Simulation summary

According to DFT (LDA), zinc blende ZnTe (+2.4% (001) biaxial strain) has a lowest zone-centre optic mode frequency (negative when imaginary) of 185.4 cm⁻¹.

According to PET-MAD-S 1.6 (machine-learned potential), tetragonal YGa2AlN4 (space group I-4m2, No. 119) (remark: without LO-TO splitting) has an ω_max(Γ) of 716 cm⁻¹.

At the SevenNet-l3i5 (machine-learned potential) level, orthorhombic BiScO3 (space group Pnma, No. 62) (-3% strain applied along the [100] axis) shows a mean atomic volume of 13.2 Å3/atom. Experiment gives unstrained BiScO3 (C2) a volume of 13.73 Å³/atom (diffraction).

At the DFT-PBE level, tetragonal GdCo2Si2 (space group I4/mmm, No. 139) (uniaxially strained by +2.4% along [001], zero transverse strain) shows a DOS near E_F (about ±0.2 eV) of 0.584 states/eV per atom, a near-E_F spin polarization of 5.51 %, a maximum site-projected spin moment of 6.797 μ_B, an energy relative to the unstrained structure of 5.209 meV per atom and a σ_uniaxial (tensile > 0) of 4.707 GPa.

At the DFT-PBEsol level, trigonal HfMoCN (space group P3m1, No. 156) shows a mean atomic volume of 10.9 Å3/atom.

At the RPBE level, tetragonal Ga3SbS4 (space group I4/mmm, No. 139) shows a calculated energy gap of 0.00 eV.

According to DFT-PBEsol, orthorhombic Co3Cu3Sn2 (space group Pmm2, No. 25) has a cell length a of 4.244 Å, a b-axis lattice constant of 5.334 Å, a lattice parameter c of 4.559 Å, a D_calc of 9.732 g/cm^3 and a mean NN distance of 2.550 Å.

According to SevenNet-0 (machine-learned potential), monoclinic PbCdS2 (space group Cm, No. 8) (remark: doubtful: it includes the strain energy of another functional's geometry) has a formation enthalpy of -0.41 eV atom⁻¹.

According to DFT-PBEsol, Cd4Hg2SeTe5 (space group P3m1) (-2.4% biaxial strain in the (0001) plane) has an energy relative to the unstrained structure of 9.603 meV per atom and a mean in-plane stress σ_∥ (positive = tensile) of -1.874 GPa.

At the PET-OMat-S (machine-learned potential) level, tetragonal ordered MnCd0.5Zn0.5 (space group P4/mmm, No. 123) shows a lowest zone-centre optic mode frequency (negative when imaginary) of 98.84 cm⁻¹.

At the PET-OMat-S+D3(BJ) (machine-learned potential) level, trigonal Pb2CaI6 (space group P3m1, No. 156) (+1.5% (0001) biaxial strain) shows a mean atomic volume of 41.7 Å3/atom.

At the PBEsol+D3 level, rhombohedral ordered Cd0.75Zn0.25S0.75Se0.25 (space group R3m, No. 160) (+2.4% (10-10) biaxial strain) shows a mean atomic volume of 23.6 Å3/atom.